DFT results

Formula & Space group & Case & Method & Average volume per atom [Å³/atom] & experiment \\
\hline
Cs4SnPI3 & P-6m2 & +1% uniaxial strain along [0001] & SevenNet-l3i5+D3(BJ) (machine-learned potential) & 54.4 & - \\
PbSi5C6 & P31m, no. 157 & - & r2SCAN meta-GGA & 11.4 & - \\
As3N5 & Imm2 & -2.4% biaxial strain in the (100) plane & SevenNet-0 (machine-learned potential) & 11.5 & - \\
cubic caesium germanium chloride & - & - & PW91 & 30.5 & - \\
ordered Ga1.5Al1.5AsN2 & Cm, no. 8 & - & DFT (PBEsol) & 13.9 & - \\
B2AsSb & R3m & - & PBE+D3(BJ) & 15.7 & - \\
AgGaSeTe & Cm, no. 8 & - & rev-vdW-DF2 & 23.1 & - \\
K3NaCrCl6 & R-3m & at 8 GPa & r2SCAN meta-GGA & 22.4 & - \\
trigonal LN & - & uniaxial [1-100] strain of +0.5% & DFT (PBE) & 10.9 & unstrained LiNbO3 (R3c): volume 10.62 Å³/atom (300 K, diffraction) \\
ordered PbS0.5Se0.5 & R-3m, no. 166 & - & DFT-LDA & 26.1 & - \\
wurtzite aluminium phosphide & P6_3mc, no. 186 & - & rSCAN & 20.4 & - \\
Al6P5N & P31m, no. 157 & - & DFT (PBE) & 18.9 & - \\
gallium(III) nitride & - & uniaxial [1-100] strain of -2.4% & Stillinger-Weber (force field) & 11.4 & unstrained GaN (P63mc): volume 11.52 Å³/atom (diffraction) \\
ZrMoCu6 intermetallic & Pmm2, no. 25 & - & EAM (force field) & 13.3 & - \\
niobium zirconium oxide (NbZr2O6) & I4/mmm, no. 139 & (110) in-plane biaxial strain of +1.2% & DFT (PBEsol) & 10.8 & - \\
B2 nickel monoaluminide & - & (111) in-plane biaxial strain of +1.6% & DFT (PBE) & 12.4 & unstrained NiAl (Pm-3m): volume 11.96 Å³/atom (diffraction) \\